Q: What does DFT (PBE) give for β-Ge₃N₄ in P6₃/m (under biaxial strain of +1% in the (0001) plane)?
A: The strain component in the direction normal to (0001) is -0.434 %.

Task: estimate the DFT (PBE) result for CuH₃Pb in Pm-3m.
Answer: calculated energy band gap 0.00 eV

Q: What does WC give for Cu₂GePbS₄ in I-4?
A: The harmonic mean of the directional hole effective masses is 0.793 m_0.

Q: What does RPBE give for BiLi₂O₆Sb in R3?
A: The CBM effective mass is 0.49 m_0.

Task: estimate the mBJ result for Ag₂As₂HgMgS₆ in P1 (uniaxial [100] strain of +1.5%, laterally clamped) (remark: doubtful).
Answer: harmonic mean of the directional hole effective masses 1.407 m_0

Q: What does SCAN give for Al₂Ga in P-3m1?
A: The N(E) within ~0.2 eV of EF is 0.373 states/eV per atom and the mean magnitude of the group velocity on the Fermi surface is 14.98 10⁵ m/s.

Task: estimate the DFT-LDA result for Co₄NiRu₃ in Amm2.
Answer: calculated energy band gap 0.00 eV

Task: estimate the SevenNet-l3i5 (machine-learned potential) result for HfN₃Nb₂ in C2/m.
Answer: lowest zone-centre optic mode frequency (negative when imaginary) 76.51 cm^-1

Q: What does MACE-MPA-0 (machine-learned potential) give for orthorhombic LaScO3 in Pnma (+4.5% uniaxial strain along [100])?
A: The average volume per atom is 13.8 Å³ per atom.
In the lab, unstrained LaScO3 (Pnma) shows a volume of 13.31 Å³/atom (diffraction).

Q: What does PBE+D3(BJ) give for Mo₂S₂SeTe in P3m1 (+1% uniaxial strain parallel to [11-20])?
A: The calculated minimum direct band gap is 0.459 eV.

Q: What does PBE+D3 give for Ga3AlO6 in Cm (+2.25% shear strain between [100] and [010])?
A: The CBM effective mass is 0.27 m_0.

Task: estimate the PET-OMat-S (machine-learned potential) result for Fe₃In₂ in R-3m.
Answer: lowest zone-centre optic mode frequency (negative when imaginary) 73.74 cm^-1

Task: estimate the r2SCAN meta-GGA result for CrO₆PbSr₂ in Fm-3m.
Answer: N(E) within ~0.2 eV of EF 0.485 states/eV per atom, spin polarization near the Fermi level 100 % and largest on-site spin moment 2.075 Bohr magnetons

Task: estimate the DFT (PBEsol) result for Ca₃F₈Pb in Cmmm (under biaxial strain of +1.5% in the (001) plane).
Answer: ΔE vs. the undeformed cell 2.620 meV atom⁻¹ and mean biaxial stress (tension positive) 1.899 GPa

Task: estimate the DFT (PBEsol) result for As₅Ga₆P in P3m1.
Answer: density ρ 5.128 g/cm3, mean nearest-neighbour (NN) spacing 2.425 Å, lattice constant a 3.978 Å, lattice parameter c 19.47 Å and average distance from the Ga site to its 4 nearest neighbors 2.435 Å

Q: What does AM05 give for ZrSiO4 in F-43m (-1.5% biaxial strain in the (110) plane)?
A: The lowest zone-centre optic mode frequency (negative when imaginary) is -45.56 cm^-1.

Task: estimate the r2SCAN meta-GGA result for AsBrNi₂ in P-6m2 (at 5 GPa).
Answer: N(E) within ~0.2 eV of EF 0.737 states/eV per atom and mean magnitude of the group velocity on the Fermi surface 3.160 10⁵ m/s

Task: estimate the mBJ result for GeSiO4 in P2 (-1.5% uniaxial strain along [001]).
Answer: CBM effective mass 0.63 m_0

Task: estimate the RPBE result for Ga2PSb in P3m1.
Answer: N(E) within ~0.2 eV of EF 0.053 states/eV per atom

Task: estimate the HSE03 result for rutile-type CoF₂.
Answer: calculated energy band gap 4.50 eV

Task: estimate the DFT-LDA result for Co₃GeRuSi₃ in R3 (under biaxial strain of +1.5% in the (0001) plane).
Answer: total magnetic moment per atom 0.07 μ_B/atom

Task: estimate the GW (G0W0@PBE) result for Mg2ZnO3 in P-3m1 (+2.4% biaxial strain in the (0001) plane, other dimensions held).
Answer: calculated energy band gap 5.10 eV

Q: What does MEAM (force field) give for MnFe2Co4Ni5 in Pmm2 (remark: without LO-TO splitting)?
A: The highest phonon wavenumber at q = 0 (without LO–TO splitting) is 296 cm^-1.

Task: estimate the SevenNet-0+D3(BJ) (machine-learned potential) result for ordered Ge₀.₂₅Si₀.₇₅O₂ in C2 (under biaxial strain of -0.75% in the (001) plane).
Answer: average volume per atom 13.8 Å³ per atom

Task: estimate the PBE+U result for AsFe₂O₅ in C2/c.
Answer: lattice constant a 7.971 Å, b-axis lattice constant 7.936 Å, lattice parameter c 7.390 Å and conventional unit cell angle β 121.0 deg

Q: What does PET-MAD-S 1.6+D3(BJ) (machine-learned potential) give for β-N₂SZr₂?
A: The average volume per atom is 14.4 Å³ per atom.
Experiment gives N2SZr2 (P63/mmc) a volume of 14.47 Å³/atom (diffraction).

Task: estimate the DFT (PBEsol) result for NbNi₅Ta₂Ti₂ in P4/mmm (keeping the Ti₂Ta₂NbRu₅ lattice).
Answer: mean nearest-neighbour (NN) spacing 2.655 Å and mean first-shell distance at the Ni site 2.831 Å

Task: estimate the rev-vdW-DF2 result for Sn5C4Ge in R3m.
Answer: enthalpy of formation 0.99 eV/atom

Task: estimate the HSE06@PBE result for ordered GaSe₀.₅S₀.₅ in P-6m2.
Answer: calculated energy band gap 1.87 eV

Q: What does DFT (PBE) give for NiPd in R-3m (on the lattice of NiCu)?
A: The total magnetic moment per atom is 0.00 μ_B/atom.

Task: estimate the PET-OMat-S (machine-learned potential) result for a 2D sheet of SSc₂Se₂.
Answer: enthalpy of formation -1.71 eV/atom

Q: What does PET-OMat-S (machine-learned potential) give for As₂Nb in I4/mmm (remark: doubtful: it includes the strain energy of another functional's geometry)?
A: The enthalpy of formation is -0.35 eV/atom.